Formula; Space group; System; Theory; Remark; Result; experiment
WO3; Pm-3m; -; DFT (PBEsol); -; lowest optical phonon at the zone centre (negative if imaginary) -270.8 cm⁻¹; -
NaFeZr2O6; Amm2; -; DFT (PBEsol); not the ground state; "density 4.283 g/cm³; mean distance to the nearest neighbour 2.010 Å; lattice constant a 8.096 Å; lattice constant b 5.612 Å; lattice constant c 6.098 Å; mean distance from the Na site to its 7 nearest neighbours 2.738 Å"; -
InAuS; Cmme; -; DFT (PBE); doubtful: it relaxed to a cell whose proportions differ from the given one's by over 8%; energy of formation -0.09 eV/atom; -
InGaTe2; R3m; -; PBE+D3; -; volume 33.8 Å³/atom; -
NiGa2O4; R3m; -; DFT (PBEsol); -; net moment 0.00 μB/atom; -
SnSi3C4; Cm; -; PET-OMAD-S (machine-learned potential); without LO-TO splitting; top optical phonon 1139 cm-1; -
ordered In0.4Ga0.4Al0.2Sb; Imm2; +3% biaxial strain in the (001) plane, other dimensions held; DFT (PBE); doubtful; energy relative to the unstrained cell 15.75 meV/atom; -
cubic PbTiO3; Pm-3m; -; DFT (PBE); doubtful; mean electron mass 0.70 m_e; -
layered LiNbO2; -; +3% biaxial strain in the (0001) plane; DFT (PBEsol); without LO-TO splitting; top optical phonon 665 cm-1; -
CeO2; P42/mnm; -; DFT (PBE); -; "lattice constant a 5.152 Å; lattice constant c 3.625 Å; density 5.941 g/cm³; mean distance to the nearest neighbour 2.268 Å"; CeO2 (cubic, Fm-3m): density = 7.3 g/cm³
Mg2ZnO3; P-3m1; +2% biaxial strain in the (0001) plane; DFT (PBEsol); -; strain normal to the (0001) plane -1.059 %; -
Ga6N5P; P-6m2; -; HSE06@PBE; -; computed smallest direct gap 0.981 eV; -
Na2PtO2; Immm; -1.2% biaxial strain in the (001) plane; DFT (PBE); -; "lattice constant a 3.136 Å; lattice constant b 4.587 Å; lattice constant c 9.669 Å; density 6.520 g/cm³; mean distance to the nearest neighbour 2.166 Å; shortest distance from O to its first shell of neighbours 2.063 Å"; Na2PtO2 (Immm): a = 3.119, b = 4.585, c = 9.588 Å (diffraction, on the paper's own axes)
Ag2GaAlS4; I-4; +0.8% biaxial strain in the (001) plane; WC; -; computed band gap 1.48 eV; -
WNb; Pm-3m; -; DFT (PBEsol); -; "density of states within about 0.2 eV of the Fermi level 0.571 states/eV per atom; mean Fermi velocity 8.368 10⁵ m/s; Drude plasma energy (mean over directions) 8.361 eV; resistivity times mean free path, ρλ (mean over directions) 6.650 10⁻¹⁶ Ω m²"; -
GaAl2PAs2; P3m1; at 3 GPa; DFT (PBEsol); -; volume 21.2 Å³/atom; -
w-AlN; -; +3% uniaxial strain along [11-20]; r2SCAN meta-GGA; -; mean electron mass 0.31 m_e; -
CaF2-type NiSi2; -; +1% biaxial strain in the (110) plane; MACE-MPA-0 (machine-learned potential); -; volume 13.6 Å³/atom; unstrained NiSi2 (Fm-3m): volume = 13.17 Å³/atom (diffraction)
NaCl-type SnP; -; -; DFT (PBEsol); -; volume 21.5 Å³/atom; -
HfPbO4; P-4m2; on the lattice of HfZrO4; HSE06 hybrid DFT; -; computed smallest direct gap 2.206 eV; -
Ga2Al2N3Sb; P3m1; -; PET-OMat-S (machine-learned potential); -; elastic constant C44 19.76 GPa; -
VO2; I4/mmm; spins ferromagnetic; DFT (PBEsol); -; energy of formation -2.36 eV/atom; VO2 (P21/c): formation enthalpy = -2.47 eV/atom (298 K)
NiNbO4; Immm; on the lattice of FeNbO4; r2SCAN meta-GGA; -; "density of states within about 0.4 eV of the Fermi level 0.305 states/eV per atom; largest spin moment on one atom 0.935 μB"; -
Mg2TiGeO6; R3; -; rigid-ion Morse (force field); -; volume 10.2 Å³/atom; -